Calculated properties

K2Sn2S5 in C2/c by DFT-HSE06 => computed band gap 2.4 eV; vs measured: band gap = 2.36 eV (monoclinic)
perovskite NdNiO3 in Pnma by DFT-r2SCAN (remark: 4f levels left out) => computed band gap 0.0 eV; vs measured: NdNiO3 (insulating perovskite, P21/c): band gap = 0.2 eV (optical measurement)
perovskite KMgF3 by DFT-HSE06 => computed band gap 9.6 eV
BaLaCuTe3 in Cmcm by HSEsol => computed band gap 1.3 eV
Be2SeS in I-42d by HSEsol => computed band gap 3.5 eV
YIr in P6_3/mmc by DFT-r2SCAN => computed band gap 0.0 eV
Os2ZrSn in Fm-3m by DFT-HSE06 => computed band gap 1.1 eV
K3MoAsF5 in C2/m by r2SCAN+U => computed band gap 0.9 eV
PTeO3F3 in Cc by DD-r2SCANH with spin-orbit coupling => computed band gap 8.8 eV
Ra2LaBiO6 in C2/m by DFT-HSE06 => computed band gap 3.5 eV
ZnNiTe in F-43m by DFT-HSE06 => computed band gap 0.0 eV
vacancy-ordered double perovskite Cs2PtI6 by TASK => computed band gap 0.9 eV; vs measured: optical gap = 1.3 eV (powder, UV-vis-NIR with integrating sphere)
KLiF2 in Cmce by r2SCAN+rVV10 => computed band gap 7.0 eV
La2InS4Cl in Pbam by DFT-HSE06 => computed band gap 2.1 eV
Al2B2P2O11 in C2 by evGW0 => computed band gap 9.8 eV
Rb2FeBr5 in I4mm by r2SCAN+rVV10 => computed band gap 1.3 eV
PrSeCl in Pnma by DFT-PBE (remark: 4f levels left out) => computed band gap 1.2 eV
Sc2MnFeC2 in P-42m by DFT-r2SCAN => computed band gap 0.0 eV
TlCdBr3 in Pnma by DFT-HSE06 => computed band gap 3.6 eV
BaTiO3 in C2221 by DFT-HSE06 => computed band gap 3.6 eV; vs measured: BaTiO3 (P4mm): band gap = 3.3 eV (n-type)
Cs3OBr in P6_3/mmc by r2SCAN+rVV10 => computed band gap 2.2 eV
tetragonal TlSe by DFT-HSE06 => computed band gap 0.5 eV; vs measured: band gap = 0.74 eV (298 K)
Ca6NiHg3 in Immm by DFT-r2SCAN => computed band gap 0.0 eV
Li3TeF in Pm-3m by DD-r2SCANH with spin-orbit coupling => computed band gap 4.5 eV